formula, space group, method, bulk modulus [GPa], experimental value
hexagonal MoP, -, MACE-MPA-0 (machine-learned potential), 243, "bulk modulus 213 GPa (WC-type hexagonal, powder, 300 K, high-pressure synchrotron XRD)"
LaZnSbO, "P4/nmm, No. 129", SevenNet-0+D3(BJ) (machine-learned potential), 59, -
Sn3N4, "P31c, No. 159", DFT-r2SCAN, 126, "Sn3N4 (γ, spinel, Fd-3m): bulk modulus 149 GPa (equation of state)"
Ca2VGeO6, P4/mmm, CHGNet 0.3.0 (machine-learned potential), 174, -
Li3As, "Pm-3m, No. 221", PET-OMAD-S (machine-learned potential), 43, -
In5AsSb4, R3m, PET-OMat-S (machine-learned potential), 40, -
Sr2SnNbO6, "P4/mmm, No. 123", SevenNet-0 (machine-learned potential), 140, -
rutile SnO2, "P42/mnm, No. 136", DFT-r2SCAN, 207, "bulk modulus 203 GPa (polycrystal, ultrasonic)"
RhNi5Cu2Al8, "Cmmm, No. 65", PET-OMat-S (machine-learned potential), 151, -
LaSc2AlN4, P2/m, DFT-r2SCAN, 171, -
ZnGeN2, "R3m, No. 160", DFT-PBEsol, 166, -
InGaAlP3, "P3m1, No. 156", SevenNet-0 (machine-learned potential), 71, -